Simulation summary

According to DFT-r2SCAN, yttrium ruthenium phosphide (YRu6P4) [P-6m2] has a near-Fermi-level density of states (DOS, window half-width ≈ 0.4 eV) of 0.435 states/eV per atom.
At the PET-OMat-S (machine-learned potential) level, the Y-Pt-Au compound Y2Pt2Au [Immm] shows a volume of 21.5 Å³ per atom.
According to DFT-PBEsol, the Ti-Fe compound Ti5Fe [P4/mmm] has a near-Fermi-level density of states (DOS, window half-width ≈ 0.2 eV) of 1.197 states/eV per atom, a shear modulus (VRH average) of 52.82 GPa, a Young's modulus E in the Hill approximation of 140.0 GPa, a single-crystal elastic constant C11 of 247.6 GPa, a single-crystal elastic constant C12 of 72.92 GPa and a single-crystal elastic constant C13 of 101.0 GPa.
According to DFT-r2SCAN, the W-Al compound WAl5 [R-3c] has a volume of 15.1 Å³ per atom.
According to DFT-PBEsol, rubidium calcium magnesium antimonide (Rb2CaMgSb2) [P-4m2] (remark: without LO-TO splitting) has a maximum zone-center phonon frequency (no LO-TO splitting) of 219 cm⁻¹.
According to DFT-r2SCAN, francium iridium fluoride (FrIrF6) [R-3] has a lowest zone-centre optic mode frequency (negative when imaginary) of -142.1 cm⁻¹.
In the lab, AgAlO2 (R-3m) shows an optical gap of 3.6 eV (powder, diffuse reflectance). According to DFT (LDA), 3R-silver aluminate has a computed band gap of 1.48 eV.
According to PET-OMAD-S (machine-learned potential), the Ba-Ag-Zn compound BaAgZn2 [R3m] (remark: without LO-TO splitting) has a maximum zone-center phonon frequency (no LO-TO splitting) of 181 cm⁻¹.